crystal & symmetry & case & lab value & functional & remark & bulk modulus B$_0$ [GPa] \\
\hline
cubic ZrO2 & Fm-3m & - & ZrO2 (cubic, Fm-3m): bulk modulus = 239 GPa (film, nanostructure, nanocrystalline, 5-10 nm grains, stabilizer-free, derived from indentation, nanoindentation) & DFT (r2SCAN) & - & 257 \\
Hg1 Pd2 Sb1 & Fm$\bar{3}$m & - & - & DFT (r2SCAN) & - & 123 \\
intermetallic Ti$_4$AgCu$_3$ & Amm2 & - & - & EAM (force field) & doubtful: it relaxed to a cell whose proportions differ from the given one's by over 8% & 96 \\
As3 C3 Mo1 Nb5 & P3m1 & - & - & PET-MAD-S 1.6 (machine-learned potential) & - & 200 \\
ordered Hf$_{0.75}$Zr$_{0.25}$O$_2$ & C222 & - & - & PET-OMat-S (machine-learned potential) & - & 183 \\
simple cubic elemental bismuth & - & pressure: 0.5 GPa & Bi (R-3m) at ambient pressure: bulk modulus = 33 GPa (298 K) & WC & - & 56 \\
ordered Cd$_{0.5}$Zn$_{0.5}$SiO$_3$ & R3 & - & - & MACE-MPA-0 (machine-learned potential) & - & 105 \\
TiWNi2Si4 & P2/m & - & - & PET-OMat-S (machine-learned potential) & - & 159 \\
auricupride (AuCu$_3$) & - & lattice parameters set to PdCu$_3$ values & unstrained AuCu3 (Pm-3m): bulk modulus = 152 GPa & DFT-PBE & - & 180 \\
intermetallic TiMoCoAl$_5$ & P4/mmm & - & - & DFT-PBE & - & 135 \\
L12 TiNi$_3$ & Pm$\bar{3}$m & - & - & DFT (r2SCAN) & - & 211 \\
Zn3CdS3Se & Amm2 & - & - & DFT-PBE & - & 60 \\
Sc2InGaO6 & P-6m2 & - & - & MACE-MPA-0 (machine-learned potential) & - & 162 \\
rock-salt ZnTe & Fm-3m & - & ZnTe (zincblende, F-43m): bulk modulus = 51 GPa & DFT-PBE & - & 54 \\
B1 In1 P1 Sb1 & Pmm2 & - & - & MACE-MPA-0 (machine-learned potential) & doubtful: the cell is unstable against strain in DFT & 53 \\
Li2 O1 Se1 Zn1 & P4/mmm & - & - & DFT-PBE & - & 74 \\